Computed values

Q: What does PET-MAD-S 1.6+D3(BJ) (machine-learned potential) give for ZrSSe [P3m1]?
A: The volume is 24.0 A^3/atom.

Q: What does PET-OMat-S (machine-learned potential) give for monoclinic PdPtSi [Pm]?
A: The volume is 14.7 A^3/atom.

Task: estimate the PET-OMat-S+D3(BJ) (machine-learned potential) result for monoclinic TiSn2S6 [C2/m].
Answer: volume 21.3 A^3/atom

In the lab, TiO2 (P42/mnm) shows a volume of 10.38 Å³/atom (diffraction).
Q: What does rigid-ion Morse (force field) give for trigonal titania (TiO2) [P3121]?
A: The volume is 19.2 A^3/atom.

When Rb2TeCl6 (Fm-3m) is measured, the volume is 29.77 Å³/atom (diffraction).
Task: estimate the r2SCAN result for Rb2TeCl6 [Fm-3m].
Answer: volume 30.4 A^3/atom

Q: What does PBE give for BaSrCuO3 [Imm2]?
A: The volume is 16.3 A^3/atom.

Task: estimate the BLYP result for hexagonal CaMgCdS3 [P-62m].
Answer: volume 24.5 A^3/atom

Q: What does PBEsol give for In2Sc2Se3Te3 [Imm2]?
A: The volume is 27.4 A^3/atom.

Task: estimate the r2SCAN result for tetragonal KScNb2O6 [P4/mmm].
Answer: volume 12.6 A^3/atom

Q: What does PBEsol give for HfTaSi4 [C2/m]?
A: The volume is 15.3 A^3/atom.

Task: estimate the PBEsol result for hexagonal CsNa2 [P63/mmc].
Answer: volume 52.3 A^3/atom

Task: estimate the PBEsol result for tetragonal hafnium titanate (HfTiO4) [P-421m].
Answer: volume 11.4 A^3/atom